formula; space group; system; method; remark; result; lab value
SrCaPt2Cd; Imm2; -; r2SCAN+SOC; -; electronic density of states near the Fermi level (within about 0.2 eV) 0.420 states/eV per atom; -
antiperovskite Sc3InN; Pm-3m; -2.4% uniaxial strain along [110]; DFT-HSE06; -; calculated E_g 0.00 eV; -
tetragonal Li5 P1 S1; P4/mmm; -; PET-OMat-S (machine-learned potential); -; "VRH shear modulus G 35.47 GPa; polycrystalline Young's modulus (Hill) 82.09 GPa; elastic modulus C11 102.0 GPa; elastic modulus C12 -3.25 GPa; elastic modulus C13 26.38 GPa; elastic modulus C33 57.95 GPa"; -
monoclinic Al1 N3 Sc2; P2_1/m; -; DFT-r2SCAN; -; calculated E_g 0.81 eV; -
tetragonal Ga1 Mg2 Sn1; I4/mmm; -; DFT-HSE06; -; V/N 21.3 Å³ per atom; -
rhombohedral Bi1 Cu1 Se2; R3m; -; mBEEF; -; formation enthalpy -0.17 eV atom⁻¹; Bi1 Cu1 Se2 (phase not stated): formation enthalpy = -105.9 kJ/mol (298 K, EMF)
BaIBr; Pnma; -; DFT-r2SCAN; -; "lowest zone-centre optic mode frequency (negative when imaginary) 45.68 1/cm; mean high-frequency relative permittivity 3.788; directionally averaged long-wavelength refractive index 1.946"; -
HfNb3N4; I4/mmm; -; BEEF-vdW; -; V/N 11.1 Å³ per atom; -
monoclinic Ca4 Cd1 Se6 Sr1; C2/m; -2.4% (010) biaxial strain; mBEEF; -; calculated E_g 2.65 eV; -
MgSc3Ir2; P4/mmm; -; OFR2; -; electronic density of states near the Fermi level (within about 0.2 eV) 0.427 states/eV per atom; -
orthorhombic Ag2 V1; Cmcm; -; PBEsol+SOC; not the ground state; magnetic moment per atom 0.58 μB per atom; -
orthorhombic Au1 Nb3; Cmmm; -; DFT-PBEsol; -; V/N 17.3 Å³ per atom; Au1 Nb3 (Pm-3n): volume = 17.56 Å³/atom (diffraction)
monoclinic As1 Ca2 I2 Mg2 P1; P2/m; -; DFT-r2SCAN; -; "direction-averaged hole mass m_h (harmonic mean) 0.453 mₑ; VRH shear modulus G 24.20 GPa; polycrystalline Young's modulus (Hill) 59.27 GPa; highest Γ-point phonon frequency of the simulation cell 333.8 1/cm; Poisson's ratio (Voigt–Reuss–Hill average) 0.225; longitudinal acoustic velocity (polycrystalline average) 4.350 km/s"; -
tetragonal gallium niobate; I4_1md; -; DFT-PBEsol; -; compression modulus 212 GPa; -
orthorhombic As1 In4 P1 Sb2; Pmm2; pressure: 6 GPa; r2SCAN+D3(BJ); -; V/N 27.9 Å³ per atom; -
Ti2Pd2GeSi; R3m; +1.2% biaxial strain in the (0001) plane; PET-OMat-S (machine-learned potential); -; V/N 17.5 Å³ per atom; -
Cu10InSn; C2/m; -1.6% biaxial strain in the (010) plane; PET-MAD-S 1.6 (machine-learned potential); -; lowest zone-centre optic mode frequency (negative when imaginary) 48.65 1/cm; -
monoclinic Cd2 Se1 Te3 Zn2; C2; -; DFT-r2SCAN; -; direction-averaged hole mass m_h (harmonic mean) 0.235 mₑ; -
cubic Al1 Au1 Zr1; F-43m; -; DFT-r2SCAN; -; formation enthalpy -0.67 eV atom⁻¹; -
monoclinic Co1 S4 Sb1; C2/m; -; RPA@r2SCAN; -; formation enthalpy -0.40 eV atom⁻¹; -
Ba2CrO4; I4/mmm; -; SevenNet-l3i5 (machine-learned potential); without LO-TO splitting; highest-frequency Γ mode without LO–TO splitting 454 1/cm; -
orthorhombic As2 Ba1 Cd1 Sr1; Cmc2_1; -3% (001) biaxial strain; DFT-HSE06; -; "lattice parameter a 4.409 Å; lattice parameter b 17.10 Å; c-axis length 7.895 Å; theoretical density 5.437 g cm⁻³; average nearest-neighbour interatomic distance 2.876 Å; shortest Sr nearest-neighbour distance 3.050 Å"; -
K4SeSO6; P3m1; -1% biaxial strain in the (0001) plane; DFT-r2SCAN; -; calculated min. direct gap 4.885 eV; -
orthorhombic niobium pentoxide; Pmmn; -; DFT-HSE06; -; calculated E_g 3.75 eV; Nb2O5 (phase not stated): band gap = 3.4 eV (approximate)
Hf2TiAu9; P-3m1; -; DFT-PBEsol; -; magnetic moment per atom 0.15 μB per atom; -
hexagonal Br1 H1 I1 Lu1; P6_3mc; -; r2SCAN+D3(BJ); without LO-TO splitting; highest-frequency Γ mode without LO–TO splitting 1037 1/cm; -
trigonal N4 Ti1 V2 Zr1; P3m1; -; PET-OMat-S (machine-learned potential); -; "VRH shear modulus G 78.24 GPa; polycrystalline Young's modulus (Hill) 208.8 GPa; elastic modulus C11 309.9 GPa; elastic modulus C12 223.3 GPa; elastic modulus C13 102.0 GPa; elastic modulus C33 416.9 GPa"; -
Mg2Zn2SnSiO8; C2/m; -; r2SCAN+rVV10; -; calculated E_g 3.20 eV; -
rhombohedral iridium; R-3m; -; GFN1-xTB (tight binding); -; V/N 15.4 Å³ per atom; Ir (Fm-3m): volume = 14.15 Å³/atom (diffraction)
Al6P3AsSb2; P3m1; -; revTPSS; -; direction-averaged hole mass m_h (harmonic mean) 0.299 mₑ; -
monoclinic Al2 As5 B1 Ga1 In1; Cm; -; DFT-PBEsol; -; lowest zone-centre optic mode frequency (negative when imaginary) 48.52 1/cm; -
tetragonal In2 Mg1 N4 Zr1; I-42m; -; DFT-r2SCAN; -; lowest zone-centre optic mode frequency (negative when imaginary) 133.8 1/cm; -